HfAl2MgO6 [R3] / MACE-MPA-0 (machine-learned potential) / arithmetic mean of the Voigt and Reuss shear moduli 93.03 GPa / Young's modulus E in the Hill approximation 235.6 GPa / C11 337.1 GPa / C12 139.7 GPa / C13 82.04 GPa / C33 259.0 GPa
LaGaAsBi [C222_1], cell parameters taken from LaGaSbBi / r²SCAN (remark: doubtful) / D(E) averaged from about 0.2 eV below to about 0.2 eV above EF 0.051 states/eV per atom
AuNaS [Cmcm] / PET-OMAD-S (machine-learned potential) / atomic volume 22.8 A^3/atom
BiSnY4S2 [P2/m] / r²SCAN / Debye temperature derived from elastic moduli 294.7 K
CAl4Cl6O [R3m], P = 2 GPa / HSE06+D3 / a-axis length 12.11 Å / c-axis lattice parameter 6.786 Å / density 2.014 g/cm³ / mean nearest-neighbour (NN) spacing 1.941 Å / distance from oxygen to the closest atom in its first coordination shell 1.133 Å / longest O bond length in the first coordination shell 1.133 Å
B1 CdO, +1% biaxial strain parallel to (001) / GGA-PBEsol / atomic volume 13.0 A^3/atom; vs experimental value: unstrained CdO (Fm-3m): volume 12.94 Å³/atom (diffraction)
Lu2Si2O7 [C2/m] / HSE06+BSE (remark: doubtful) / binding energy of the first direct exciton 0.953 eV / lowest optically allowed excitonic transition energy 5.541 eV / BSE refractive index at 589 nm 1.780; vs experimental value: Lu2Si2O7 (C2/m): refractive index 1.74 (Ce-doped)
Y2Pt2In [Immm] / PET-OMat-S (machine-learned potential) / lowest Γ-point phonon frequency excluding acoustic modes (imaginary reported as negative) 43.78 cm^-1
AlIn6AsP2Sb4 [Cm] / PET-MAD-S 1.6 (machine-learned potential) / enthalpy of formation -0.28 eV per atom
Ni2Zn [Immm] / DFT-LDA / calculated electronic band gap 0.00 eV
GaNi3Co4 [I4/mmm], cell parameters taken from Pt4Ni3Ga / r²SCAN / D(E) averaged from about 0.2 eV below to about 0.2 eV above EF 1.046 states/eV per atom / spin polarization near EF -67.70 % / highest spin magnetic moment among all atomic sites 1.950 Bohr magnetons
Mg3WPd12 [P4/mmm], at 6 GPa / GGA-PBEsol / D(E) averaged from about 0.4 eV below to about 0.4 eV above EF 0.705 states/eV per atom